Formula & Space group & System & Method & Remark & Result & lab value \\
\hline
Co$_{3}$GeSnS$_{2}$ & R-3m & ferromagnetic order & r2SCAN meta-GGA & - & DOS near E$_{F}$ (about ±0.4 eV) 0.370 states/eV per atom; spin polarisation near the Fermi level 53.19 %; largest local magnetic moment (spin contribution) 0.406 Bohr magnetons & - \\
ScLaBiFeO$_{6}$ & R3 & +2.4% biaxial (0001) strain at constant perpendicular cell length & SevenNet-l3i5+D3(BJ) (machine-learned potential) & - & E$_{strain}$ 15.12 meV/atom; mean in-plane normal stress in the tension-positive convention 7.784 GPa & - \\
C15 CaAl$_{2}$ & Fd-3m & P = 1.5 GPa & DFT (PBEsol) & - & DOS near E$_{F}$ (about ±0.2 eV) 0.467 states/eV per atom; melting temperature T$_{m}$ 1577 K & CaAl2 (Fd-3m) at ambient pressure: melting point = 1353 K \\
In$_{6}$AlBN$_{2}$P$_{6}$ & Imm2 & uniaxial strain ε = +2.25% along [010] & DFT (PBE) & - & atomic volume 21.1 Å^3/atom & - \\
ScYN2 & P3m1 & - & LDA (VWN) & - & hole effective mass m$_{h}$* harmonically averaged over directions 0.436 m_e & - \\
CdMgGa$_{4}$O$_{8}$ & F-43m & - & DFT (PBEsol) & - & D$_{calc}$ 5.856 g cm⁻³; mean nearest-neighbor separation 2.009 Å; length of lattice vector a 8.511 Å; ⟨d$_{NN}$⟩ (Mg site, 4-fold coordination) 2.017 Å & - \\
ordered Zr$_{0.25}$Hf$_{0.75}$O$_{2}$ & Cmmm & - & MACE-MPA-0 (machine-learned potential) & - & atomic volume 12.9 Å^3/atom & - \\
WN & P63mc & -1.2% biaxial strain in the (0001) plane & DFT (PBEsol) & - & atomic volume 11.4 Å^3/atom & unstrained WN (P-6m2): volume = 10.23 Å³/atom (diffraction) \\
BaCaSn$_{2}$O$_{6}$ & P4mm & - & MACE-MPA-0 (machine-learned potential) & without LO-TO splitting & highest Γ-point phonon frequency 713 cm^-1 & - \\
W3NbSSe7 & P3m1 & - & rVV10 & - & computed band gap 0.00 eV & - \\
Co$_{2}$PdNi & Pmmm & - & EAM (force field) & without LO-TO splitting & highest Γ-point phonon frequency 283 cm^-1 & - \\
Ge3C5 & Cm & - & optB88-vdW & - & effective mass of electrons 0.44 m_e & - \\
Pt$_{2}$Co$_{3}$Si$_{10}$ & R-3m & - & DFT (PBE) & - & atomic volume 14.2 Å^3/atom & - \\
HfZrO4 & Pmmn & +6.75% shear strain between [100] and [001] & PET-MAD-S 1.6 (machine-learned potential) & - & E$_{strain}$ 3.524 meV/atom; shear stress component 1.337 GPa & - \\
ThO2 & Fm-3m & +2% biaxial strain in the (001) plane & DFT (PBEsol) & - & atomic volume 14.7 Å^3/atom & unstrained ThO2 (Fm-3m): volume = 14.57 Å³/atom (diffraction) \\
CdI2-type PdTe$_{2}$ & - & [1-100], [0001] shear strain component = +1.12% & DFT (PBEsol) & - & lowest zone-centre optic mode frequency (negative when imaginary) 75.04 cm^-1 & - \\